* ScPdSn (P-62m, no. 189): r2SCAN cell volume per atom 19.4 Å³ per atom
* Zn2GaPN4 (I-4, no. 82): r2SCAN cell volume per atom 10.6 Å³ per atom
* Mn2GaB2 (Cmmm, no. 65): r2SCAN cell volume per atom 9.9 Å³ per atom
* Co5Ge (Cmmm, no. 65): r2SCAN cell volume per atom 11.3 Å³ per atom
* B1 titanium monoxide: PBEsol cell volume per atom 9.4 Å³ per atom; vs observed: volume 9.11 Å³/atom (diffraction)
* V5Mo (P-3m1, no. 164): r2SCAN cell volume per atom 13.8 Å³ per atom
* KNbO3 (potassium niobium oxide) (Pm-3m, no. 221): B3LYP cell volume per atom 12.9 Å³ per atom; vs observed: KNbO3 (P4mm): volume 12.98 Å³/atom (diffraction)
* quartz-type BPO4 (P3121): r2SCAN cell volume per atom 9.6 Å³ per atom; vs observed: volume 9.48 Å³/atom (diffraction)
* Sc3GaO6 (Ia-3, no. 206): HSE06 cell volume per atom 11.4 Å³ per atom
* ScZrPt6 (P6_3/mmc, no. 194): r2SCAN cell volume per atom 16.1 Å³ per atom
* Sb5Se (Imm2, no. 44): r2SCAN+rVV10 cell volume per atom 29.0 Å³ per atom
* Tb10In3Bi3 (P-62m): r2SCAN+rVV10 cell volume per atom 29.1 Å³ per atom
* KLi2BO3 (Pnma): r2SCAN+rVV10 cell volume per atom 11.4 Å³ per atom; vs observed: volume 11.82 Å³/atom (diffraction)
* LaY3Se4 (P6_3/mmc, no. 194): r2SCAN+rVV10 cell volume per atom 24.8 Å³ per atom
* Sc3SiC (Pm-3m, no. 221): r2SCAN cell volume per atom 17.3 Å³ per atom
* Co2Ga3 (P-3m1, no. 164): LDA cell volume per atom 12.8 Å³ per atom
* PrTl2 (Cmmm): r2SCAN cell volume per atom 28.9 Å³ per atom
* TlCu2Se3 (Cc, no. 9): HSE06 cell volume per atom 23.7 Å³ per atom
* Rb2SbB3O8 (P2_1/c, no. 14): r2SCANh cell volume per atom 13.3 Å³ per atom; vs observed: volume 13.16 Å³/atom (293 K, diffraction)
* TaPd9Sn2 (P4/mmm): r2SCAN cell volume per atom 15.8 Å³ per atom
* SrCa3O4 (Pm-3m, no. 221): r2SCAN cell volume per atom 14.7 Å³ per atom
* SrAu2Sb2 (P21/m): r2SCAN+rVV10 cell volume per atom 25.4 Å³ per atom
* Pd7Au4Cd (P-1): r2SCAN cell volume per atom 16.1 Å³ per atom
* CuMnVO4 (Cmcm, no. 63): r2SCANh cell volume per atom 11.4 Å³ per atom; vs observed: volume 11.67 Å³/atom (293 K, diffraction)
* SrRhP (Pnma): r2SCAN+rVV10 cell volume per atom 22.3 Å³ per atom
* CaY2O4 (Cmce): HSE06 cell volume per atom 15.6 Å³ per atom
* Ag2InBS4 (I-4, no. 82): r2SCAN+rVV10 cell volume per atom 19.9 Å³ per atom
* YHf4N4 (I4/m, no. 87): r2SCAN cell volume per atom 13.5 Å³ per atom
* TiTaC2 (R-3m, no. 166): r2SCAN cell volume per atom 10.7 Å³ per atom
* Rh2SnSb (Pmc21): r2SCAN+rVV10 cell volume per atom 18.3 Å³ per atom
* LiZn2GaS4 (I-42m): r2SCAN cell volume per atom 19.7 Å³ per atom
* CaAgAs (P-62m, no. 189): r2SCAN cell volume per atom 21.3 Å³ per atom; vs observed: volume 21.32 Å³/atom (diffraction)